First-principles data

As substituting for Te in Mo3S3Se2Te (P3m1) (1 in 4) was studied in r²SCAN+D3(BJ), where its unit-cell edge length a equals 3.269 angstrom, its unit-cell edge length c equals 19.04 angstrom, its mean dopant-site bond length (CN = 3) equals 2.553 angstrom and its change in cell volume per atom equals -1.333 %. Mo₂Si₃C₅ (Imm2, orthorhombic) was studied in PBEsol, where its enthalpy of formation equals 0.32 eV atom⁻¹. Within LDA, the point defect Va_Mo⁰ in MoMnGaC (P6₃mc, hexagonal) (32-atom simulation cell) is found to have a N(E) within ~0.4 eV of EF of 0.487 states/eV per atom, a spin polarization near EF of -27.84 %, a total spin magnetic moment of the cell of 16.75 Bohr magnetons and a largest local spin magnetic moment μ_spin of 2.482 Bohr magnetons. The point defect Va_La⁰ in LaAgZn₂ (Fm-3m, cubic) (32-atom simulation cell) was studied in r²SCAN, where its N(E) within ~0.4 eV of EF equals 0.553 states/eV per atom. W₃Se₂Te₄ (P3m1, trigonal) was studied in DD-RSH-CAM, where its calculated maximum bandgap in the neighbourhood of the Fermi energy equals 0.580 eV and its calculated HOMO-LUMO energy gap ΔEHL equals 0.580 eV. The point defect Hf_Nb (4-fold site) in Ba₂Nb₅O₉ (P4/mmm, tetragonal) (doped with 10% hafnium) was studied in PBEsol+DMFT, where its maximum long-time d-shell magnetic moment in the paramagnetic phase equals 0.143 Bohr magnetons and its largest instantaneous d-shell magnetic moment equals 1.548 Bohr magnetons. Within PBEsol, Zn₂Si (Fm-3m, cubic) is found to have a Hill-averaged Poisson ratio of 0.329, a longitudinal sound velocity vl (polycrystalline) of 4.853 km s⁻¹, a transverse acoustic velocity vT in polycrystalline form of 2.448 km s⁻¹ and a Debye temperature derived from elastic moduli of 321.7 K. Within LDA, the (1 0 1) surface plane of CuAl₂Se₄ (I-42m, tetragonal) (14.3 Å thick film) is found to have a work function of 5.81 eV. The (100) surface of Co2NiAl (I-4m2) (9.1 Å film) was studied in LDA, where its magnetization M equals 0.63 μB per atom. The (1 0 1) surface plane of IrPtSn₄ (P4/mmm, tetragonal) (11.1 Å thick film) was studied in HSE06, where its N(E) within ~0.2 eV of EF equals 0.211 states/eV per atom. Within r²SCAN, the point defect P_S (site 3 of 3) in TeS (P1, triclinic) (on 1 of 12 sublattice sites) (remark: doubtful: it relaxed to a cell whose proportions differ from the given one's by over 8%) is found to have a calculated maximum bandgap in the neighbourhood of the Fermi energy of 0.841 eV and a calculated HOMO-LUMO energy gap ΔEHL of 0.000 eV. Within BLYP, the point defect Pb_Mo in γ-MoC (on 1 of 18 sublattice sites) is found to have a N(E) within ~0.4 eV of EF of 0.291 states/eV per atom. Within r²SCAN0, the point defect Oᵢ⁰ in SnGeSi₁₂ (R3m, rhombohedral) (56-atom simulation cell) is found to have a calculated maximum bandgap in the neighbourhood of the Fermi energy of 1.125 eV and a calculated HOMO-LUMO energy gap ΔEHL of 1.125 eV. The point defect Hf_Zr in ZrPd₃Ge₂ (Pmc2₁, orthorhombic) (on 1 of 4 sublattice sites) was studied in r²SCAN, where its N(E) within ~0.4 eV of EF equals 0.513 states/eV per atom. The (010) surface of Y2Au (Pnma) (14.7 Å film) was studied in r²SCAN, where its N(E) within ~0.2 eV of EF equals 1.001 states/eV per atom. The (10-10) surface plane of YbZnSn (P6₃mc, hexagonal) (8.0 Å thick film) was studied in r²SCAN+SOC, where its calculated bandgap equals 0.00 eV. Measurements on bulk YbZnSn (P63mc) find a band gap of 0 eV (metallic, no gap). Within MS-B86bl, the (1 1 0) surface plane of Na₂LiRhH₆ (Fm-3m, cubic) (10.2 Å thick film) (remark: doubtful: the run may have ended in a false, metastable or unconverged electronic or spin state) is found to have an electron affinity (EA) of 2.49 eV. Within GAM, the (0 0 1) surface plane of TiGe (Cmcm, orthorhombic) (16.5 Å thick film) is found to have a N(E) within ~0.2 eV of EF of 0.554 states/eV per atom. The (1 1 0) surface plane of BaAsF (Cmcm, orthorhombic) (8.5 Å thick film) was studied in PBEsol, where its work function equals 2.14 eV. The point defect Rh_S (site 1 of 3) in Cu₂C₃S₃ (P-1, triclinic) (on 1 of 12 sublattice sites) was studied in LDA, where its N(E) within ~0.4 eV of EF equals 0.300 states/eV per atom. Within PET-OMat-S (machine-learned potential), the (1 1 0) surface plane of ErAg₂In (Fm-3m, cubic) (7.3 Å thick film) is found to have a surface energy of 0.91 J/m². The point defect Zr_Co in L12 TaCo₃ (on 1 of 24 sublattice sites) was studied in r²SCAN, where its substitutional energy equals 1.64 eV. The (110) surface of TaPt2 (I4/mmm) (9.5 Å film) was studied in r²SCAN+SOC, where its N(E) within ~0.2 eV of EF equals 0.528 states/eV per atom. The point defect Sb_Te in Fr₂CdTe₂ (Ibam, orthorhombic) (on 1 of 12 sublattice sites) was studied in HSE06, where its unit-cell edge length a equals 8.143 angstrom, its b-axis lattice constant equals 15.77 angstrom, its unit-cell edge length c equals 7.557 angstrom, its mean dopant-site bond length (CN = 2) equals 2.869 angstrom and its change in cell volume per atom equals 0.328 %.